{"formula": "AuCu4In", "sg": "P3m1", "xc": "PET-OMAD-S (machine-learned potential)", "mean atomic volume [Å³/atom]": 14.4}
{"formula": "InGaAlN3", "sg": "Cm", "case": "+0.8% biaxial strain in the (010) plane", "xc": "r²SCAN", "mean atomic volume [Å³/atom]": 12.4}
{"formula": "LuRhF6", "sg": "R-3", "xc": "r2SCAN-L", "ΔE_f [eV per atom]": -2.92}
{"formula": "Ca4BiSe2I", "sg": "I4/mmm", "case": "on the lattice of Ca4BiTe2I", "xc": "GGA-PBEsol", "remark": "without LO-TO splitting", "highest phonon wavenumber at q = 0 (without LO–TO splitting) [cm^-1]": 184}
{"formula": "AgCNS", "sg": "C2/c", "case": "+3% shear strain between [010] and [100]", "xc": "GAM", "theoretical smallest valence-to-conduction band gap at the same k-point [eV]": 3.004}
{"formula": "La2NiPd3As4", "sg": "C222", "xc": "HISS+SOC", "mean atomic volume [Å³/atom]": 18.6}
{"formula": "cubic BAs", "sg": "F-43m", "case": "-1.5% uniaxial strain along [001]", "xc": "r²SCAN", "remark": "without LO-TO splitting", "highest phonon wavenumber at q = 0 (without LO–TO splitting) [cm^-1]": 704, "experiment": "unstrained BAs (zinc blende, F-43m): highest zone-centre phonon 698 cm⁻¹ (single crystal, 294 K, Raman spectroscopy)"}
{"formula": "Na2PdC2", "sg": "P-3m1", "case": "-2.4% uniaxial strain along [0001]", "xc": "PET-MAD-S 1.6+D3(BJ) (machine-learned potential)", "mean atomic volume [Å³/atom]": 17.1}
{"formula": "CuBS2", "sg": "I-42d", "case": "+3% uniaxial strain along [001]", "xc": "PBEsol+D3", "strain energy [meV per atom]": 4.430, "uniaxial stress (tension positive) [GPa]": 3.529}
{"formula": "MoVN2", "sg": "P-6", "xc": "PET-MAD-S 1.6 (machine-learned potential)", "Hill shear modulus [GPa]": 189.7, "polycrystalline Young's modulus (Hill) [GPa]": 466.5, "elastic stiffness constant C11 [GPa]": 522.0, "elastic stiffness constant C12 [GPa]": 182.6, "elastic stiffness constant C13 [GPa]": 126.1, "elastic stiffness constant C33 [GPa]": 677.7}
{"formula": "TiCoCuAl", "sg": "Pmmm", "xc": "GGA-PBEsol", "speed of sound (shear waves, polycrystal) [km s⁻¹]": 3.237, "Debye temperature (elastic) [K]": 463.0}
{"formula": "Sr2Ca2SbBiO", "sg": "I4mm", "case": "+1% uniaxial strain along [001]", "xc": "GGA-PBEsol", "theoretical smallest valence-to-conduction band gap at the same k-point [eV]": 0.802}
{"formula": "Ti3RhCo2", "sg": "P4/mmm", "xc": "LDA", "DOS near E_F (about ±0.2 eV) [states/eV per atom]": 1.221, "largest local magnetic moment (spin contribution) [μ_B]": 0.000}
{"formula": "CdMn2SnO6", "sg": "R3", "xc": "GGA-PBEsol", "largest local magnetic moment (spin contribution) [μ_B]": 3.816}
{"formula": "CaF2", "sg": "Pnma", "xc": "PET-OMAD-S (machine-learned potential)", "K_0 [GPa]": 76, "experiment": "bulk modulus 74 GPa (α-PbCl2 type, high-pressure phase, zero-pressure value from equation of state, bulk material)"}
{"formula": "Ga2AlBSb4", "sg": "R3m", "xc": "r²SCAN", "DOS near E_F (about ±0.2 eV) [states/eV per atom]": 0.030}
{"formula": "Zn2InAl3O8", "sg": "R-3m", "xc": "evGW0@r2SCAN", "theoretical smallest valence-to-conduction band gap at the same k-point [eV]": 5.523}
{"formula": "Cd3SSe2", "sg": "I-4m2", "xc": "r²SCAN", "unit-cell parameter a [Å]": 4.280, "length of lattice vector c [Å]": 18.11, "density ρ [g/cc]": 5.278, "mean distance to the closest neighbouring atom [Å]": 2.605}
{"formula": "Hf5Pt3", "sg": "P-4m2", "xc": "LAK", "DOS near E_F (about ±0.2 eV) [states/eV per atom]": 0.644}
{"formula": "Ga2Te5", "sg": "I4/m", "case": "+2.4% uniaxial strain along [001]", "xc": "r²SCAN", "unit-cell parameter a [Å]": 8.108, "length of lattice vector c [Å]": 7.085, "density ρ [g/cc]": 5.543, "mean distance to the closest neighbouring atom [Å]": 2.717, "minimum first-shell distance around Te [Å]": 2.663, "d_max from Te to its first coordination shell [Å]": 3.039, "experiment": "unstrained Ga2Te5 (I4/m): a = 7.913, c = 6.848 Å (X-ray diffraction); unstrained Ga2Te5 (tetragonal, I4/m): density 5.85 g/cm³"}
{"formula": "CaMnBr4Cl2", "sg": "C2", "xc": "evGW0@r2SCAN", "theoretical band gap [eV]": 2.65}
{"formula": "InGaAl2P4", "sg": "P-42m", "case": "+2.4% uniaxial strain along [001]", "xc": "GGA-PBEsol", "mean atomic volume [Å³/atom]": 21.7}
{"formula": "Ga4N2PAs", "sg": "R3m", "xc": "r²SCAN", "density ρ [g/cc]": 5.302, "mean distance to the closest neighbouring atom [Å]": 2.079, "unit-cell parameter a [Å]": 3.554, "length of lattice vector c [Å]": 35.46, "avg. 1NN shell distance (Ga site) [Å]": 2.079}
{"formula": "Al2B6N5P3", "sg": "P3m1", "xc": "PET-OMat-S (machine-learned potential)", "ΔE_f [eV per atom]": -0.53}